Calculated properties

Calculations on SrIn2As2 (space group P63/mmc) with r2SCAN yield a volume of 29 Å³/atom.
Calculations on the iron germanide Fe5Ge2 (space group No. 12) with r2SCAN yield a bulk modulus of 144 GPa.
Calculations on the (103) face of calcium neodymium nickel phosphide CaNdNi4P4 (space group No. 123) with r2SCAN yield an adsorption energy of H by r2SCAN of 0.03 eV, an adsorption energy of S by r2SCAN of -1.427 eV and an adsorption energy of H less that of S by r2SCAN of 1.46 eV.
Calculations on Sc4PS3 (space group Pm-3m) with r2SCAN yield a density of 3.56 g/cm³, an energy above competing phases of 5 meV/atom, a cohesive energy of 5.59 eV/atom and a states at Fermi level of 0.45 per eV per atom.
Calculations on the sodium calcium tin oxide NaCa23Sn4O32 (space group No. 65) with r2SCANh yield a density of 3.73 g/cm³ and an energy above competing phases of 40 meV/atom.
Calculations on the Ta-W-Ni compound TaWNi6 (space group No. 25) with r2SCAN yield a volume of 12 Å³/atom.
With HSE06, we obtain for the lead telluride PbTe2 (space group No. 164) a calculated band gap of 0.0 eV.
As measured, V3CAs (Cmcm) has a volume of 12.21 Å³/atom (diffraction). Calculations on V3CAs (space group No. 63) (compare: mixture) with RPBE yield a volume in RPBE of 12.40 Å³ per atom and a formation energy in RPBE of -0.482 eV per atom.
With r2SCAN+U+rVV10, we obtain for pseudobrookite cobalt dititanate(023) surface a surface energy of 1.0 J/m2.
With r2SCAN+rVV10, we obtain for the hafnium chromium carbide Hf2Cr2C3 (space group No. 12) an energy of formation of -0.6 eV/atom.
With the study of a defect in DD-RSH-CAM (with r2SCAN's lattice and size correction), we obtain for Ba on Y's site in YF3 (space group P-3c1) a defect's donor level by DD-RSH-CAM, below the conduction-band bottom of 11.14 eV, a defect's acceptor level by DD-RSH-CAM, above the valence-band top of 3.16 eV and a defect's deepest level by DD-RSH-CAM, from the nearer band edge of 3.16 eV.
With DD-r2SCANH with spin-orbit coupling, we obtain for beta-germanium nitride an excess of the least direct gap over the band gap by DD-r2SCANH of 0.00 eV.
With r2SCAN, we obtain for the (20-1) surface of Tb2Pd5Ge2 (space group C2/m) a surface energy of 1.4 J/m2.
With r2SCAN, we obtain for the Pd-Zn-Bi compound Pd6ZnBi (space group No. 123) a net moment of 0.0 μB/atom.
Calculations on YCuSi (space group P63/mmc) with r2SCAN yield a bulk modulus of 101 GPa.
Calculations on an O_i center in zirconium ruthenium antimonide Zr5RuSb2 (space group No. 140) with r2SCAN yield a binding energy of one added O atom of 5.42 eV and a volume that one added O atom takes up of 9.0 Å³.
Calculations on NaNd(CO3)2 (space group Pmc21) with r2SCAN yield a shear modulus of 23 GPa and a Young's modulus of 59 GPa.
With r2SCAN+rVV10, we obtain for SrLi2GeTe4 (space group No. 121) a volume of 30 Å³/atom.
Calculations on Ga11CrSe30 (space group P1) with r2SCAN+rVV10 yield a volume of 25 Å³/atom.
Calculations on Sr2PoTe (space group No. 129) with HSE06 yield a calculated band gap of 2.3 eV.
With r2SCAN+rVV10, we obtain for the (0001) surface of RbTbTe2 (space group R-3m) (remark: 4f levels left out) an ionization energy of 1.7 eV.
With r2SCAN, we obtain for the La-Mg-Ir compound La23Mg4Ir7 (space group No. 186) a density of 7.35 g/cm³, an energy above competing phases of -7 meV/atom, a cohesive energy of 4.82 eV/atom and a states at Fermi level of 0.98 per eV per atom.
With r2SCAN+rVV10, we obtain for the Zr-Hg compound ZrHg (space group No. 123) (remark: the magnetic order is undecided) a net moment of 0.0 μB/atom.
With r2SCAN, against HSE06's band edges, we obtain for an Y_Zr center in zirconium silicate (space group No. 141) a defect's acceptor level, above the valence-band top of 0.81 eV and a defect's deepest level, from the nearer band edge of 0.81 eV.
With r2SCAN, we obtain for the barium manganese copper arsenide BaMnCuAs2 (space group No. 129) a density of 6.07 g/cm³, an energy above competing phases of 12 meV/atom, a cohesive energy of 3.78 eV/atom and a states at Fermi level of 0.29 per eV per atom.
Calculations on Bi8GeSi7O28 (space group Cm) with r2SCANh yield an energy of formation of -2.2 eV/atom.
Calculations on zinc-blende ZnSe with RPA on RPBE's orbitals, for r2SCAN's lowest face yield a surface energy by the RPA of 0.50 J/m².
As measured, TiSi (FeB type, Pnma) has a density of 4.34 g/cm³. With r2SCAN, we obtain for TiSi (space group Fm-3m) a density of 3.83 g/cm³, a cohesive energy of 5.13 eV/atom and a states at Fermi level of 0.212 per eV per atom.
With r2SCAN+rVV10, we obtain for BaAg3Te3 (space group P63/m) a net moment of 0.0 μB/atom.
Calculations on the barium iridium oxide Ba6IrO2 (space group No. 12) with r2SCAN yield a volume of 37 Å³/atom.
Calculations on the (211) face of calcium platinum silicide CaPt4Si2 (space group No. 136) with r2SCAN yield a work function of 4.4 eV.
Calculations on YNi2Ge3 (space group I4/mmm) (compare: mixture) with LDA yield a calculated band gap in LDA of 0.00 eV.